DFT results

HSE06 predicts that Nb$_3$Ir (space group Pm$\bar{3}$n, #223) has a volume of 16.8 Å³ per atom. Measurements on it find a volume of 16.92 Å³/atom (diffraction).
LDA gives CdSnO3 (space group R-3) (on the lattice of MgSnO3) a calculated band gap of 1.85 eV. Experiment gives unstrained CdSnO3 (ilmenite, R-3) a band gap of 3.07 eV.
HSE06+D3(BJ) predicts that C$_6$H$_{18}$B$_3$Cl$_6$N$_3$Ge$_3$ (space group R3c, #161) has a calculated smallest direct gap of 6.175 eV, a shear modulus (Hill average) of 5.08 GPa, a Young's modulus (Hill average) of 12.98 GPa, an elastic constant C11 of 20.50 GPa, an elastic constant C12 of 7.80 GPa and an elastic constant C13 of 5.11 GPa.
HSE06 gives TiRh$_7$ (space group Fm$\bar{3}$m, #225) (-2% (110) biaxial strain) an energy relative to the unstrained cell of 19.48 meV/atom and a mean in-plane stress, positive in tension of -11.77 GPa.
HSE06+D3 gives C$_4$O$_2$S$_4$ (space group P2$_1$/c, #14) (pressurized to 0.5 GPa) a volume of 17.0 Å³ per atom. In experiments on C4O2S4 (P21/c) at ambient pressure, the volume is 17.27 Å³/atom (293 K, diffraction).
r²SCAN+D3(BJ) predicts that C$_8$H$_6$N$_2$O$_2$Se$_4$ (space group P$\bar{1}$, #2) (+1.6% (100) biaxial strain) has a lattice constant b of 6.091 Å, a lattice constant c of 10.81 Å, a density of 2.722 g/cm³, a mean distance to the nearest neighbour of 1.320 Å, a shortest distance from N to its first shell of neighbours of 1.359 Å and a longest distance from N to its first shell of neighbours of 1.456 Å.
PET-OMat-S (machine-learned potential) predicts that Pb4SnSe3Te2 (space group R3m) (+0.75% biaxial strain in the (11-20) plane) (remark: doubtful: the cells may differ in a second way, such as a distortion that only some of them made, so their differences needn't come from the stated change) has an energy relative to the unstrained cell of 0.038 meV/atom and a mean in-plane stress, positive in tension of 0.284 GPa.
EAM (force field) gives TiW4 (space group I4/m) a volume of 16.2 Å³ per atom.
HSE06 predicts that simple hexagonal Si (initial space group Cmcm) has a calculated band gap of 0.00 eV. Measurements on Si (phase not stated) find a band gap of 1.12 eV (near room temperature).
HSE06+D3(BJ) predicts that Cu$_2$ZrTe$_3$ (space group P2$_1$/m, #11) has a calculated smallest direct gap of 0.542 eV.
PBEsol gives BeMg4Se5 (space group I-4) a hole mass (harmonic mean over directions) of 0.464 m_e.
WC predicts that Ag2MgSiO4 (space group I-4) (at 8 GPa) (remark: doubtful) has a hole mass (harmonic mean over directions) of 2.640 m_e.
r2SCAN gives Fe$_4$Pt$_3$Pd$_2$ (space group C2/m, #12) a net magnetic moment of 1.60 μB per atom.
WC predicts that V2C (space group P-3m1) has a density of states within about 0.2 eV of the Fermi level of 0.526 states/eV per atom.
optB86b-vdW+SOC gives FeRu$_2$Ga (space group Fm$\bar{3}$m, #225) (pressurized to 6 GPa) a net magnetic moment of 0.76 μB per atom.
MACE-MPA-0 (machine-learned potential) gives cubic MoC (space group Fm$\bar{3}$m, #225) a formation energy of 0.17 eV per atom. In the lab, MoC (phase not stated) shows a formation enthalpy of -2 kcal/mol (298 K).
HSEsol predicts that ScBiO$_3$ (space group Cc, #9) (pressurized to 10 GPa) has a calculated smallest direct gap of 3.598 eV.
PBEsol predicts that Si$_2$CO$_6$ (space group C2, #5) (biaxially strained by +1.5% in the (001) plane, cell otherwise fixed) (remark: without LO-TO splitting) has a highest zone-center phonon frequency of 1158 cm⁻¹.
HSE12 predicts that NbW$_3$Se$_7$Te (space group P3m1, #156) (uniaxial ε_[1$\bar{1}$00] = +3%, ε$_⊥$ = 0) has a density of states within about 0.4 eV of the Fermi level of 0.169 states/eV per atom.
vdW-DF2 predicts that ZnV2O4 (space group R3m) (no spin) (remark: doubtful: it includes the strain energy of another functional's geometry) has an energy relative to the ferromagnetic start of 305.0 meV per V atom.
LDA gives Sn$_8$Bi$_2$AsP$_3$ (space group Pm, #6) a density of states within about 0.4 eV of the Fermi level of 0.376 states/eV per atom.
PBEsol predicts that PbZn3Se2Te2 (space group Pmm2) has a formation energy of -0.39 eV per atom.
PBEsol predicts that Cd$_3$ZnS$_2$Se$_2$ (space group R$\bar{3}$m, #166) has a lattice constant a of 3.832 Å, a lattice constant c of 37.87 Å, a density of 6.462 g/cm³ and a mean distance to the nearest neighbour of 2.685 Å.
r2SCAN gives K2NaYb3S6 (space group C2/m) a volume of 24.4 Å³ per atom.
r2SCAN gives BaMoS$_3$ (space group Pm$\bar{3}$m, #221) a bulk modulus of 94 GPa.
r2SCAN gives Rh$_2$NiAl$_4$ (space group R$\bar{3}$m, #166) (biaxially strained by -4.5% in the (0001) plane, cell otherwise fixed) a mean distance to the nearest neighbour of 2.417 Å, a shortest distance from Al to its first shell of neighbours of 2.369 Å and a longest distance from Al to its first shell of neighbours of 2.962 Å.
HSE06 gives MoN (space group Pnma, #62) (-2.4% [001] uniaxial strain) a calculated band gap of 0.00 eV. In the lab, unstrained MoN (phase not stated) shows a band gap of 0 eV (a metal, no gap).
WC predicts that Pd5Ag4 (space group I4/m) has a density of states within about 0.2 eV of the Fermi level of 0.632 states/eV per atom.
PBEsol+SOC gives antifluorite K2ReCl6 (space group Fm-3m) (+1.5% uniaxial strain along [001]) (remark: not the ground state) a largest spin moment on one atom of 2.191 μB and a largest orbital moment on one atom, in size of 0.068 μB. Experiment gives unstrained K2ReCl6 (Fm-3m) an ordered moment of 2.6 μB (for Re, neutron diffraction).
PET-OMat-S (machine-learned potential) predicts that Co$_2$Cu$_5$ (space group R$\bar{3}$m, #166) has an elastic constant C44 of 48.06 GPa, a Poisson's ratio (Hill average) of 0.331, a longitudinal speed of sound in a polycrystal of 5.123 km/s, a transverse speed of sound in a polycrystal of 2.576 km/s and an elastic Debye temperature of 380.9 K.
r2SCAN gives Ag$_3$GeS$_4$ (space group Pmn2$_1$, #31) (-1% [001] uniaxial strain) a density of states within about 0.4 eV of the Fermi level of 0.602 states/eV per atom, an energy relative to the unstrained cell of 0.416 meV/atom and a uniaxial stress, positive in tension of -0.570 GPa.
PBEsol predicts that AgInSeTe (space group R3m, #160) (remark: doubtful) has a mean Fermi velocity of 3.456 10⁵ m/s.